LaSc$_{2}$Zn (P4mm) was studied in DFT-HSE06, where its calculated band gap equals 0.00 eV.

Within DFT-HSE06, LiGeAs (R$\bar{3}$m) is found to have a calculated band gap of 0.15 eV.

Ti$_{3}$ZnGa$_{3}$Ge$_{2}$ (P$\bar{6}$2m) was studied in DFT-HSE06, where its calculated band gap equals 0.00 eV.

Within DFT-HSE06, ordered Ga$_{0.4}$Al$_{0.6}$N (I4/mmm) (at 2 GPa) is found to have a calculated band gap of 3.45 eV. Experimentally, Ga0.4Al0.6N (alloy, P63mc) has a band gap of 5.0 eV (film, 10 K, band-edge photoluminescence peak).